crystal; space group; case; experiment; method; remark; result
RhAl3; P63/mmc; -; -; LDA; -; electronic DOS in a window of about ±0.2 eV centered on the Fermi energy 0.214 states/eV per atom
hexagonal HfSe; P63/mmc, hexagonal; -; -; r²SCAN; doubtful; "electronic DOS in a window of about ±0.2 eV centered on the Fermi energy 0.326 states/eV per atom; Fermi-surface average of v_F 4.522 10⁵ m/s"
rhombohedral InGa3AlP5; R3m, rhombohedral; -; -; GGA-PBEsol; doubtful; static dielectric constant ε_0 13
SrPtSn; P4/nmm; -; -; GGA-PBEsol; -; lowest zone-centre optic mode frequency (negative when imaginary) -32.30 cm⁻¹
V3SnN; Pm-3m; -; -; PET-MAD-S 1.6 (machine-learned potential); -; bulk modulus B 199 GPa
KNdTe2; R-3m; -; -; BEEF-vdW; -; magnetization M 0.8 Bohr magnetons per atom
monoclinic MgSn4Se5; C2/m, monoclinic; -; -; SevenNet-l3i5 (machine-learned potential); -; bulk modulus B 47 GPa
tetragonal Ru2SiP; P4/mmm, tetragonal; -; -; r²SCAN; -; E_form -0.4 eV/atom
tetragonal Zr2In; I4/mmm, tetragonal; -; -; BLYP; -; "electronic DOS in a window of about ±0.2 eV centered on the Fermi energy 1.133 states/eV per atom; Fermi-surface average of v_F 3.195 10⁵ m/s"
tetragonal WRu2Ga; P4/mmm, tetragonal; -; -; HSE06; -; "electronic DOS in a window of about ±0.2 eV centered on the Fermi energy 0.444 states/eV per atom; Fermi-surface average of v_F 6.229 10⁵ m/s; isotropic shear modulus μ (Hill approximation) 121.8 GPa; polycrystalline Young's modulus (Hill) 319.7 GPa; stiffness matrix element C11 397.6 GPa; stiffness matrix element C12 215.0 GPa"
tetragonal Au5Ni; P4/mmm, tetragonal; -; -; AM05; -; cell volume per atom 16 Å^3/atom
Ti2Cu3; C2/m; -; -; r²SCAN; -; ⟨d⟩ from the Cu site to its 12 NNs 2.691 Å
gamma-WO3; -; -1% axial strain in the [100] direction; unstrained WO3 (P21/c): volume 13.22 Å³/atom (diffraction); HSE06; -; cell volume per atom 14 Å^3/atom
MgZnSe2; R3m; -1.5% biaxial strain in the (0001) plane; -; r²SCAN; -; "total energy per atom referenced to zero strain 3.891 meV per atom; direction-averaged in-plane stress σ_ip (positive for tension) -1.677 GPa"
tetragonal Sm2ZnGa; P4/mmm, tetragonal; -; -; HSE06; -; "electronic DOS in a window of about ±0.2 eV centered on the Fermi energy 0.817 states/eV per atom; spin polarisation near the Fermi level 46.48 %; maximum local spin moment 5.333 Bohr magnetons"
monoclinic Cs3KRb2Au3F3; Cm, monoclinic; -; -; CAM-B3LYP; -; calculated lowest direct bandgap 3.992 eV
tetragonal AgMn2InTe4; I-42m, tetragonal; (001) biaxial strain, ε = +1.5%; -; PBEsol+U; -; magnetization M 0.0 Bohr magnetons per atom
thortveitite (Sc2Si2O7); C2/m; at 6 GPa; Sc2Si2O7 (C2/m) at ambient pressure: volume 11.47 Å³/atom (diffraction); r²SCAN; -; cell volume per atom 11 Å^3/atom
orthorhombic Ti4ZnCoN2; Amm2, orthorhombic; (010) biaxial strain, ε = -1.2%; -; PET-OMat-S (machine-learned potential); -; "total energy per atom referenced to zero strain 4.302 meV per atom; direction-averaged in-plane stress σ_ip (positive for tension) -4.677 GPa"
orthorhombic SrRuO3; Imma, orthorhombic; -; SrRuO3 (perovskite): saturation moment per atom 0.32 μB (approximate, ground state); GGA-PBEsol; -; magnetization M 0.4 Bohr magnetons per atom
orthorhombic Sc5Ga3N8; Immm, orthorhombic; -; -; r²SCAN; without LO-TO splitting; ω_max(Γ) 661 cm⁻¹
VTi2W3; P4/mmm; -; -; r2SCAN+SOC; -; electronic DOS in a window of about ±0.2 eV centered on the Fermi energy 1.390 states/eV per atom
beta-Mg2Si; -; -1.2% axial strain in the [001] direction; unstrained Mg2Si (Fm-3m): smallest direct gap 2.17 eV (roughly, at 77 K, by reflectivity); HSE06; -; "calculated lowest direct bandgap 2.584 eV; total energy per atom referenced to zero strain 1.155 meV per atom; uniaxial stress (+ tensile, − compressive) -1.458 GPa"
cubic Cs3NaSe; Pm-3m, cubic; -; -; B3PW91; -; calculated band-gap energy 1.2 eV
tetragonal scheelite LuNbO4; -; (001) biaxial strain, ε = +1%; -; GGA-PBEsol; -; cell volume per atom 12 Å^3/atom
GaAl3N4; R-3m; +0.75% uniaxial strain along [1-100]; Al0.75Ga0.25N (alloy, wurtzite, P63mc): band gap 5.25 eV (film, 300 K, deep-UV photoluminescence); BLYP+D3(BJ); -; calculated band-gap energy 3.1 eV
hexagonal PdNiP; P-62m, hexagonal; -; -; optPBE-vdW; -; cell volume per atom 13 Å^3/atom
InB3N4; Cm; -; -; r²SCAN; -; "smallest first-neighbour distance of nitrogen 1.467 Å; longest N bond length in the first coordination shell 1.605 Å"
HfNiP; P63/mmc; -; -; r²SCAN; -; "electronic DOS in a window of about ±0.2 eV centered on the Fermi energy 0.466 states/eV per atom; Drude ħω_p (rms average over x, y and z) 4.420 eV; ab-plane unscreened plasma frequency 4.192 eV; unscreened plasma frequency along c 4.844 eV; ρ × λ (directional average) 12.95 10⁻¹⁶ Ω m²; ρλ figure of merit for basal-plane transport 13.80 10⁻¹⁶ Ω m²"
monoclinic ZrSnS2Se2; Pm, monoclinic; P = 6 GPa; -; LDA; -; electronic DOS in a window of about ±0.2 eV centered on the Fermi energy 0.201 states/eV per atom
β-Y2Si2O7; C2/m, monoclinic; (001) biaxial strain, ε = +2%; -; r²SCAN; -; static dielectric constant ε_0 9
tetragonal BaTeS2; P4mm, tetragonal; -; -; HSE12s; -; calculated band-gap energy 0.0 eV